Calculated properties

r2SCAN meta-GGA run on monoclinic Ba2Tl2GeSe5 (P2_1, #4) finished: mean atomic volume = 35.0 Å³ per atom
r2SCAN+rVV10 run on rhombohedral SnInBSe5 (R3m, #160) finished: mean atomic volume = 23.6 Å³ per atom
r2SCAN+rVV10 run on tetragonal PdCr4 (I4/mmm, #139) finished: mean atomic volume = 13.7 Å³ per atom
r2SCAN+rVV10 run on triclinic Bi3LaO6 (P1, #1) finished: mean atomic volume = 17.4 Å³ per atom
r2SCAN meta-GGA run on tetragonal CuMn2SbN (P4/mmm, #123) finished: mean atomic volume = 14.1 Å³ per atom
r2SCAN meta-GGA run on monoclinic Pd2CuF6 (P2_1/c, #14) finished: mean atomic volume = 13.1 Å³ per atom
r2SCAN meta-GGA run on monoclinic Zn2Sr2SiN4 (P2_1/c, #14) finished: mean atomic volume = 13.9 Å³ per atom
r2SCAN meta-GGA run on tetragonal Cd5TiK (P4/nmm, #129) finished: mean atomic volume = 26.4 Å³ per atom
r2SCAN meta-GGA run on alpha-Zn3(PO4)2 (C2/c) finished: mean atomic volume = 12.9 Å³ per atom; vs experimental value: volume = 12.80 Å³/atom (diffraction)
r2SCAN meta-GGA run on Pd2HfO5 (Pm) finished: mean atomic volume = 11.8 Å³ per atom
r2SCAN meta-GGA run on triclinic ordered Sn0.5Ge0.25Si0.25 (P-1, #2) finished: mean atomic volume = 28.4 Å³ per atom
r2SCAN+U run on orthorhombic Cr2GeO5 (Pmmn, #59) finished: mean atomic volume = 10.8 Å³ per atom